VB3 (space group R-3m), -1.6% uniaxial strain along [1-100] by r²SCAN => mean density of states in a window of roughly ±0.2 eV centred on E_F 0.146 states/eV per atom, total energy per atom referenced to zero strain 3.555 meV/atom, uniaxial stress (tension positive) -9.228 GPa
tetragonal Pt₂MnSc (space group P4/mmm), (001) in-plane biaxial strain of -3.6%, no out-of-plane cell relaxation by PBEsol+DMFT => long-time d-shell moment in the paramagnet (maximum over sites) 3.476 μ_B, largest instantaneous d-electron local moment 3.637 μ_B
monoclinic Ir₃Ag₂Co₂ (space group Cm), (001) in-plane biaxial strain of +1.6%, no out-of-plane cell relaxation by r²SCAN => net magnetic moment μ 0.8 μB per atom
FeSi-type AlPt by r²SCAN => mean density of states in a window of roughly ±0.2 eV centred on E_F 0.199 states/eV per atom
tetragonal Co₅Y₂As₂ (space group P4/mmm), same cell size and shape as Y₂Co₅P₂ by r²SCAN (remark: doubtful) => element-resolved orbital moment for the most magnetic element 0.036 μ_B
tetragonal InYOTe₂ (space group P4/nmm), same cell size and shape as YInOSe₂ by OFR2 => mean density of states in a window of roughly ±0.2 eV centred on E_F 0.203 states/eV per atom
Cu2WO5 (space group C2/m) by r²SCAN => mean density of states in a window of roughly ±0.4 eV centred on E_F 0.249 states/eV per atom, spin polarization near the Fermi level 6.62 %, maximum spin magnetic moment on a single atom 0.593 μ_B
Mo3Pt5 (space group Pmm2), +3.6% uniaxial strain along [100], other dimensions held by r²SCAN => nearest-neighbor distance averaged over all atoms 2.654 Å, shortest Pt nearest-neighbour distance 2.687 Å, distance from platinum to the furthest atom in its first coordination sphere 2.958 Å
Cd5S4Se (space group I4/m) by vdW-DF-C09 => volume per atom 21 Å³ per atom
tetragonal Ta₃B₂ (space group P4/mbm), -4.5% (110) biaxial strain by LDA (VWN)+SOC => mean density of states in a window of roughly ±0.2 eV centred on E_F 0.282 states/eV per atom
monoclinic NaSbS₂ (space group C2/c) by HSE06 => volume per atom 25 Å³ per atom [experiment: NaSbS2 (P-1): volume = 23.95 Å³/atom (diffraction)]
monoclinic MoNb₂SiGe₅ (space group C2) by HSE06 => mean density of states in a window of roughly ±0.2 eV centred on E_F 0.239 states/eV per atom
monoclinic AlGaIn₄P₆ (space group Cm), same cell size and shape as In₄GaAlAs₆ by GGA-PBEsol => calculated band gap 0.3 eV
tetragonal Ga₂MgCoSr (space group P4/mmm) by r²SCAN => volume per atom 21 Å³ per atom
tetragonal ZnCu₆Ni (space group P4/mmm) by r²SCAN => heat of formation 0.0 eV/atom
tetragonal TiAgLaO₄ (space group P4/nmm), under 9 GPa by GGA-PBEsol => harmonic average of the effective mass of holes over crystal directions 1.100 m₀
rhombohedral TiSe₂ (space group R3m), under 0.5 GPa by r2SCAN+D3(BJ) => mean density of states in a window of roughly ±0.2 eV centred on E_F 0.533 states/eV per atom, ⟨v_F⟩ 1.445 10⁵ m/s
VZrCN (space group R3m) by GGA-PBEsol => volume per atom 10 Å³ per atom
monoclinic CoScBC (space group Pm), Pm site ordering, fraction of unlike pairs = 33% by r²SCAN => crystallographic density D_x 4.771 g/cm³, nearest-neighbor distance averaged over all atoms 1.832 Å, cell length a 4.580 Å, unit-cell edge length b 3.327 Å, lattice constant c 17.36 Å, conventional-cell β 90.01 degrees
orthorhombic Co₃Ag₃Mo₂ (space group Amm2), +3% uniaxial deformation along [010], cell otherwise fixed by PET-OMat-S (machine-learned potential) => total energy per atom referenced to zero strain 8.402 meV/atom, uniaxial stress (tension positive) 5.590 GPa
H4MnO2F2 (space group C2/m), on the lattice of H4CuO2F2 by HSE06 => maximum spin magnetic moment on a single atom 4.130 μ_B, median optical transition energy 16.87 eV
triclinic CrCa₂P₃ (space group P1̄), -3% (001) biaxial strain by GGA-PBEsol => volume per atom 18 Å³ per atom
triclinic TiZrSe₆ (space group P1̄) by rVV10 => volume per atom 24 Å³ per atom
trigonal Al₃Ga₅Se₅S₃ (space group P3m1) by r2SCAN+D3(BJ) => harmonic average of the effective mass of holes over crystal directions 0.584 m₀